| crystal | space group | system | measured | method | remark | result |
|---|---|---|---|---|---|---|
| HfSSe | - | sheet, uniaxial ε = -0.8% along the shortest lattice translation | - | SevenNet-0 (machine-learned potential) | - | lowest optical phonon frequency at Γ (imaginary shown as negative) 51.95 1/cm |
| CdTiSb2 | R3m | - | - | PET-OMAD-S (machine-learned potential) | - | lowest optical phonon frequency at Γ (imaginary shown as negative) 48.76 1/cm |
| 3C-GeC | - | under uniaxial strain of +2.4% in the [111] direction | - | DFT (PBE) | - | lowest optical phonon frequency at Γ (imaginary shown as negative) 613.4 1/cm; average high-frequency dielectric constant 8.302; n∞ (orientational average) 2.881; double refraction (ne − no) 0.083 |
| CsO3Cl | P21/m | - | CsO3Cl (R3m): refractive index = 1.587 (powder, at 589 nm, in the basal plane, grain immersion in white light) | DFT (PBEsol) | - | lowest optical phonon frequency at Γ (imaginary shown as negative) 28.85 1/cm; average high-frequency dielectric constant 2.318; n∞ (orientational average) 1.522 |
| PdCo4 | Cmcm | - | - | SevenNet-l3i5 (machine-learned potential) | - | lowest optical phonon frequency at Γ (imaginary shown as negative) 104.6 1/cm |
| In2S3 | R-3c | - | - | DFT (PBEsol) | - | lowest optical phonon frequency at Γ (imaginary shown as negative) 61.06 1/cm |
| KRbAu2 | Fm-3m | -1.6% biaxial strain in the (001) plane | - | MACE-MPA-0 (machine-learned potential) | - | lowest optical phonon frequency at Γ (imaginary shown as negative) 23.65 1/cm |
| Al3PAsSb | P3m1 | +1% uniaxial strain along [11-20] | - | DFT (PBE) | - | lowest optical phonon frequency at Γ (imaginary shown as negative) 54.49 1/cm |
| ScInN2 | R-3m | +3% biaxial strain in the (11-20) plane, other dimensions held | - | DFT (PBEsol) | - | lowest optical phonon frequency at Γ (imaginary shown as negative) 96.15 1/cm |
| Se | P3121 | +3% isotropic strain within the (0001) plane | - | PET-OMat-S+D3(BJ) (machine-learned potential) | - | lowest optical phonon frequency at Γ (imaginary shown as negative) 108.5 1/cm |
| ZrHfO4 | P-4m2 | - | - | PET-OMat-S (machine-learned potential) | - | lowest optical phonon frequency at Γ (imaginary shown as negative) 72.95 1/cm |
| ZnMgO2 | R-3m | under uniaxial strain of +1.5% in the [0001] direction | - | DFT (PBE) | - | lowest optical phonon frequency at Γ (imaginary shown as negative) 143.4 1/cm; average high-frequency dielectric constant 4.090 |
| MgSiN2 | R3m | - | - | DFT (PBE) | - | lowest optical phonon frequency at Γ (imaginary shown as negative) 203.7 1/cm |
| Ru2MoNb | P4/mmm | +1.5% isotropic strain within the (100) plane | - | DFT (PBEsol) | - | lowest optical phonon frequency at Γ (imaginary shown as negative) 109.2 1/cm |
| Sr2TiSnO6 | I4/m | - | - | MACE-MPA-0 (machine-learned potential) | - | lowest optical phonon frequency at Γ (imaginary shown as negative) -43.58 1/cm |
| MnBe3 | Pm-3m | - | - | DFT (r2SCAN) | - | lowest optical phonon frequency at Γ (imaginary shown as negative) 474.9 1/cm |
| Ga3PSb2 | Imm2 | -1.2% biaxial strain in the (010) plane | - | DFT (PBEsol) | - | lowest optical phonon frequency at Γ (imaginary shown as negative) 53.24 1/cm |
| MoWSe4 | P-6m2 | - | - | rev-vdW-DF2 | - | lowest optical phonon frequency at Γ (imaginary shown as negative) 19.55 1/cm |
| MoSSe | P63mc | - | - | DFT (LDA) | - | lowest optical phonon frequency at Γ (imaginary shown as negative) 31.84 1/cm |
| Al4NiCo3 | R3 | - | - | PET-OMat-S (machine-learned potential) | - | lowest optical phonon frequency at Γ (imaginary shown as negative) 133.7 1/cm |
| HgKRbO2 | I4mm | - | - | DFT (PBE) | - | lowest optical phonon frequency at Γ (imaginary shown as negative) 62.80 1/cm; average high-frequency dielectric constant 3.025; n∞ (orientational average) 1.739; double refraction (ne − no) 0.231 |
| Hf4AlN3 | P63/mmc | - | - | PET-OMat-S (machine-learned potential) | - | lowest optical phonon frequency at Γ (imaginary shown as negative) 35.37 1/cm |
| InGa2Al3P6 | Cm | - | - | SevenNet-l3i5 (machine-learned potential) | - | lowest optical phonon frequency at Γ (imaginary shown as negative) 76.42 1/cm |
| wurtzite InSb | - | - | - | DFT (r2SCAN) | - | lowest optical phonon frequency at Γ (imaginary shown as negative) 32.42 1/cm |
| GaTe | - | sheet, both in-plane lattice constants changed by +1.6% | - | DFT (LDA) | - | lowest optical phonon frequency at Γ (imaginary shown as negative) 42.78 1/cm |
| hexagonal InN | - | - | - | PBE+D3 | - | lowest optical phonon frequency at Γ (imaginary shown as negative) 81.89 1/cm |
| MgGaAlO4 | R3m | at a pressure of 3 GPa | - | DFT (PBEsol) | - | lowest optical phonon frequency at Γ (imaginary shown as negative) 129.6 1/cm |
| CdMnO2 | R-3m | - | - | MACE-MPA-0 (machine-learned potential) | not the ground state | lowest optical phonon frequency at Γ (imaginary shown as negative) 123.4 1/cm |
| cubic perovskite AlLaO3 | - | +2.25% (001) biaxial strain, out-of-plane dimension fixed | - | BLYP+D4 | - | lowest optical phonon frequency at Γ (imaginary shown as negative) 106.3 1/cm |
| Na4CaTe2Cl2 | I4/mmm | - | - | SevenNet-l3i5 (machine-learned potential) | - | lowest optical phonon frequency at Γ (imaginary shown as negative) -33.54 1/cm |
| Pd2LaGe2 | I4/mmm | - | - | PET-MAD-S 1.6 (machine-learned potential) | - | lowest optical phonon frequency at Γ (imaginary shown as negative) 66.59 1/cm |
| YLaO3 | P-3m1 | +1% (10-10) biaxial strain, out-of-plane dimension fixed | - | DFT (PBEsol) | - | lowest optical phonon frequency at Γ (imaginary shown as negative) 66.47 1/cm |